First-principles data

Compound & Symmetry & Case & Method & Remark & Volume [A^3/atom] & experiment \\
\hline
LaAuO2 & R-3m & at 10 GPa & PET-OMat-S (machine-learned potential) & - & 18.0 & - \\
cuprite (Cu₂O) & - & (001) biaxial strain, ε = -0.75% & BLYP & - & 13.8 & unstrained Cu2O (Pn-3m): volume = 12.97 Å³/atom (diffraction) \\
ordered Hf₀.₅Ti₀.₅N & R3m & - & PET-OMAD-S (machine-learned potential) & - & 13.1 & - \\
ordered ZnS₀.₄Te₀.₆ & R3m & under uniaxial strain of -0.75% in the [1-100] direction & PET-OMAD-S (machine-learned potential) & - & 24.3 & - \\
B₂PSb & P3m1 & - & PBE+D3(BJ) & - & 14.5 & - \\
MnTe & P6₃/mmc & (0001) biaxial strain, ε = +2% & AM05 & - & 21.9 & unstrained MnTe (Fm-3m): volume = 26.73 Å³/atom (diffraction) \\
CoAgAl₂ & P4/mmm & (001) biaxial strain, ε = -3.6% & DFT-LDA & - & 13.0 & - \\
InSb-I & - & - & PBE+D3(BJ) & - & 34.6 & volume = 33.85 Å³/atom (diffraction) \\
Al₂InGaO₆ & R3 & - & DFT (PBEsol) & - & 9.8 & - \\
MgSnCSe & R3m & under uniaxial strain of -2.4% in the [11-20] direction & MACE-MPA-0 (machine-learned potential) & - & 21.7 & - \\
ordered Ti₀.₇₅Zr₀.₂₅Si & Pmmm & (010) biaxial strain, ε = -0.8% & DFT (PBEsol) & - & 14.9 & - \\
TiNbO₄ & Pmma & under uniaxial strain of -0.75% in the [010] direction & MACE-MPA-0 (machine-learned potential) & - & 18.5 & - \\
alpha-PtO₂ & P-3m1 & (0001) biaxial strain, ε = +3.6% & rVV10 & - & 12.2 & - \\
TaN & P-62m & (10-10) biaxial strain, ε = +0.75% & DFT (r2SCAN) & - & 11.5 & unstrained TaN (P-62m): volume = 11.34 Å³/atom (diffraction) \\
Ba₂TiSnO₆ & Amm2 & under uniaxial strain of +1% in the [001] direction & rigid-ion Morse (force field) & doubtful & 13.5 & - \\
CaCuO2 & P4/mmm & - & MACE-MPA-0 (machine-learned potential) & - & 12.1 & - \\
ZrN & P6₃/mmc & - & DFT-LDA & - & 12.1 & ZrN (Fm-3m): volume = 11.99 Å³/atom (diffraction) \\
SnMoS4 & P3m1 & - & vdW-DF-C09 & - & 19.7 & - \\
Y₂Sc₂InN₅ & C2/m & - & PET-OMAD-S (machine-learned potential) & - & 12.7 & - \\
zinc blende MgTe & - & - & rSCAN & - & 33.7 & MgTe (P63mc): volume = 33.00 Å³/atom (diffraction) \\
CoRh₄Al₅ & P4/m & under 5 GPa & MACE-MPA-0 (machine-learned potential) & - & 12.9 & - \\
K₆InAuS₄ & R-3 & - & PET-OMat-S (machine-learned potential) & - & 35.1 & - \\
BiSb3Se2Te4 & Cm & -0.8% biaxial strain in the (001) plane & MACE-MPA-0 (machine-learned potential) & - & 33.3 & - \\
CSi7 & P3m1 & - & PET-OMat-S (machine-learned potential) & - & 17.8 & - \\